Formula, Symmetry, System, Theory, Volume [Å³/atom], measured
AlIn3P2As2, "Cm, monoclinic", -, vdW-DF-C09, 26.0, -
ZnSn2CdO4, "Pmm2, orthorhombic", -, r²SCAN+D3(BJ), 16.7, -
L12 MnPt3, Pm-3m, -, r²SCAN+rVV10, 14.9, volume = 14.83 Å³/atom (diffraction)
Na6Cl5Br, "Cmmm, orthorhombic", -, DFT-PBE, 23.7, -
Al2InBP4, "P3m1, trigonal", under uniaxial strain of -0.75% in the [0001] direction, GFN1-xTB (tight binding), 20.2, -
NbTiO4, "R-3m, rhombohedral", -, MACE-MPA-0 (machine-learned potential), 10.2, -
In2PI, "P-6m2, hexagonal", at 2 GPa, DFT (LDA), 29.9, -
NaSb3O9, "P6/mmm, hexagonal", under biaxial strain of -1% in the (0001) plane, DFT-PBE, 14.6, -